Computed values

Calculations on Cs2Cd2SnTe4 in C2/m (-1% uniaxial strain along [100]) with HISS yield a theoretical E<sub>g</sub>^dir of 2.103 eV. With DFT-r2SCAN, we obtain for As<sub>3</sub>Ga<sub>4</sub>InP<sub>2</sub> in R3m, No. 160 a theoretical E<sub>g</sub>^dir of 1.030 eV. With revTPSS, we obtain for NaSe<sub>2</sub>Tl in R-3m, No. 166 (at the lattice parameters of NaTlS<sub>2</sub>) (remark: doubtful: the gap is so narrow that the bands may be crossed or inverted) a theoretical E<sub>g</sub>^dir of 0.417 eV. With DFT-HSE06, we obtain for Ag<sub>4</sub>Ba<sub>3</sub>S<sub>6</sub>Sr in Cm, No. 8 a theoretical E<sub>g</sub>^dir of 2.383 eV. With DFT-PBEsol, we obtain for CdO<sub>4</sub>Sc<sub>2</sub> in R3m, No. 160 (at the lattice parameters of Sc<sub>2</sub>ZnO<sub>4</sub>) a theoretical E<sub>g</sub>^dir of 2.419 eV. With DFT-HSE06, we obtain for Cd5SeTe4 in R3m a theoretical E<sub>g</sub>^dir of 1.234 eV. Experiment gives Cd5SeTe4 (alloy, F-43m) a band gap of 1.43 eV (photoluminescence). Calculations on Be<sub>2</sub>SSe in P-4m2, No. 115 (+1.6% axial strain in the [110] direction) with DFT-HSE06 yield a theoretical E<sub>g</sub>^dir of 3.592 eV. With DFT (LDA), we obtain for Ca<sub>3</sub>WO<sub>6</sub> (tricalcium tungstate) in C2/m, No. 12 (+1.5% axial strain in the [100] direction) a theoretical E<sub>g</sub>^dir of 3.079 eV.